First-principles data

Crystal  Symmetry  measured  Theory  Remark  Result
D024 Pd₃Zr  -  formation enthalpy -337.6 kJ/mol (powder, direct synthesis calorimetry)  HSEsol  -  ΔHf -0.99 eV atom⁻¹
rhombohedral AlNdO₃  -  -  r2SCANh  of the electrons alone, at long wavelengths  refractive index 2.02; birefringence Δn 0.0270
MnSn₂  I4/mcm  -  RPBE  in its own antiferromagnetic order  net magnetization 0.00 μ_B/atom
ErAu2  I4/mmm  -  LAK  -  ΔHf -0.88 eV atom⁻¹
RuSe2  Pa-3  volume 17.42 Å³/atom (diffraction)  PBE+D3  -  volume per atom 17.4 Å3/atom
BaSn₅  P6/mmm  -  LAK  -  volume per atom 32.4 Å3/atom
CaP₂Zn₂  P3̄m1  -  HSE06+D3  -  theoretical smallest direct gap 2.00 eV
cubic Ag₂MoO₄  -  optical gap 3.38 eV (the highest of five samples, the lowest being 3.30 eV, at an unstated temperature, by diffuse reflectance, on a powder)  MS2  -  theoretical smallest direct gap 2.02 eV
scheelite SrWO4  I41/a  highest zone-centre phonon 921 cm⁻¹ (room-temperature Raman scattering)  vdW-DF-cx  without LO-TO splitting  highest Γ-point phonon frequency 913 cm-1
CoLi₃MnNiO₆  C2  -  B3LYP  without LO-TO splitting  highest Γ-point phonon frequency 617 cm-1
Ni₂P  P6̄2m  formation enthalpy -44 kcal/mol (298 K)  r2SCAN0  -  ΔHf -0.44 eV atom⁻¹
USi2  I41/amd  -  DFT-r2SCAN  -  cohesion energy 5.38 eV atom⁻¹